Simulation summary

| Crystal | Symmetry | Case | Theory | Result | experiment |
|---|---|---|---|---|---|
| Pd4NiAgIn6 | I4/mmm, no. 139 | - | r2SCAN+rVV10 | D(E) averaged from about 0.4 eV below to about 0.4 eV above EF 0.285 states/eV per atom | - |
| BaCaMnCoO5 | I4/mmm, no. 139 | - | r²SCAN | D(E) averaged from about 0.4 eV below to about 0.4 eV above EF 0.215 states/eV per atom; spin polarisation of the electronic states near the Fermi level -60.29 %; largest local magnetic moment (spin contribution) 3.338 μ_B | - |
| Au2Co2TeO6 | C2/m | +4.5% biaxial strain in the (010) plane | GGA-PBEsol | D(E) averaged from about 0.4 eV below to about 0.4 eV above EF 0.570 states/eV per atom; spin polarisation of the electronic states near the Fermi level -53.59 %; largest local magnetic moment (spin contribution) 2.509 μ_B; strain energy 34.23 meV per atom; ⟨σ∥⟩ (tension positive) 8.516 GPa | - |
| V15Fe | Cmmm, no. 65 | external pressure of 8 GPa | MS0 | D(E) averaged from about 0.4 eV below to about 0.4 eV above EF 1.379 states/eV per atom | - |
| Ag2BiSbSe4 | Cmme, no. 67 | - | r²SCAN | D(E) averaged from about 0.4 eV below to about 0.4 eV above EF 0.162 states/eV per atom | - |
| Ti2Ta2SSe7 | P3m1, no. 156 | - | rev-vdW-DF2 | D(E) averaged from about 0.4 eV below to about 0.4 eV above EF 0.441 states/eV per atom | - |
| Ca2YFe3O8 | P4/mmm, no. 123 | - | r²SCAN | D(E) averaged from about 0.4 eV below to about 0.4 eV above EF 0.214 states/eV per atom; spin polarisation of the electronic states near the Fermi level -42.20 %; largest local magnetic moment (spin contribution) 4.056 μ_B | - |
| La6GdSe8 | Fm-3m, no. 225 | ε_biax = -2.4% in the (001) plane | HSE | D(E) averaged from about 0.4 eV below to about 0.4 eV above EF 0.383 states/eV per atom; spin polarisation of the electronic states near the Fermi level 8.21 %; largest local magnetic moment (spin contribution) 7.122 μ_B; strain energy 18.89 meV per atom; ⟨σ∥⟩ (tension positive) -4.594 GPa | - |
| Hf8Co3Cu | C222, no. 21 | - | GGA-PBEsol | D(E) averaged from about 0.4 eV below to about 0.4 eV above EF 1.147 states/eV per atom | - |
| In4Sn4BiSb3 | Pm, no. 6 | - | MS0 | D(E) averaged from about 0.4 eV below to about 0.4 eV above EF 0.424 states/eV per atom | - |
| CoGe4 | P3121, no. 152 | - | r2SCAN+rVV10 | D(E) averaged from about 0.4 eV below to about 0.4 eV above EF 0.221 states/eV per atom | - |
| high-pressure cubic PdF2 | - | - | v2-sregTM | D(E) averaged from about 0.4 eV below to about 0.4 eV above EF 0.737 states/eV per atom | - |
| Hf3TaSiGe | Ama2, no. 40 | - | optB86b-vdW | D(E) averaged from about 0.4 eV below to about 0.4 eV above EF 0.421 states/eV per atom | - |
| FeCoNi4 | P21/m, no. 11 | - | BEEF-vdW | D(E) averaged from about 0.4 eV below to about 0.4 eV above EF 1.073 states/eV per atom; spin polarisation of the electronic states near the Fermi level -62.71 %; largest local magnetic moment (spin contribution) 2.751 μ_B | - |
| Hf3NbAl12 | Im-3m, no. 229 | - | OFR2 | D(E) averaged from about 0.4 eV below to about 0.4 eV above EF 0.494 states/eV per atom | - |
| LaMnGe | Pmmn, no. 59 | UUDD spin arrangement | AM05 | D(E) averaged from about 0.4 eV below to about 0.4 eV above EF 0.977 states/eV per atom; largest local magnetic moment (spin contribution) 2.407 μ_B; energy difference ΔE with respect to the FM-initialised solution -30.02 meV per Mn atom | LaMnGe (P4/nmm): ordered moment 2.41 μB (for Mn, 280 K, neutron powder diffraction) |
| PtMoO4 | P2/c, no. 13 | constrained to the NiMoO4 lattice | mTASK | D(E) averaged from about 0.4 eV below to about 0.4 eV above EF 0.185 states/eV per atom | - |
| SnHg5Se5Te | P2/m, no. 10 | external pressure of 3 GPa | HSE | D(E) averaged from about 0.4 eV below to about 0.4 eV above EF 0.188 states/eV per atom | - |
| Zr2Ni12Si7 | P-3, no. 147 | ε_biax = -3.6% in the (11-20) plane | GGA-PBEsol | D(E) averaged from about 0.4 eV below to about 0.4 eV above EF 0.491 states/eV per atom; strain energy 30.21 meV per atom; ⟨σ∥⟩ (tension positive) -11.54 GPa | - |
| V8Ru3Pd | P4/mmm, no. 123 | - | r²SCAN | D(E) averaged from about 0.4 eV below to about 0.4 eV above EF 0.792 states/eV per atom; spin polarisation of the electronic states near the Fermi level 11.31 %; largest local magnetic moment (spin contribution) 1.195 μ_B | - |
| HfW4Si3C8 | P3m1, no. 156 | +3% biaxial (0001) strain at constant perpendicular cell length | GGA-PBEsol | D(E) averaged from about 0.4 eV below to about 0.4 eV above EF 0.475 states/eV per atom; strain energy 31.27 meV per atom; ⟨σ∥⟩ (tension positive) 12.90 GPa | - |
| Co6Al5Ga3 | Pm, no. 6 | Pm chemical order, 42% hetero-pairs | GGA-PBEsol | D(E) averaged from about 0.4 eV below to about 0.4 eV above EF 0.705 states/eV per atom; configurational energy relative to the ordered Pm structure containing 75% unlike pairs 3.742 meV per atom | - |
| Fe2AlGe | Fmm2, no. 42 | AFM, alternating (001) planes | GGA-PBEsol | D(E) averaged from about 0.4 eV below to about 0.4 eV above EF 0.898 states/eV per atom; largest local magnetic moment (spin contribution) 0.083 μ_B; energy relative to the ferromagnetically initialized state 0.00 meV per Fe atom | - |
| Mg2Ge | Pnma | +1.6% biaxial strain in the (001) plane | AM05 | D(E) averaged from about 0.4 eV below to about 0.4 eV above EF 0.222 states/eV per atom | - |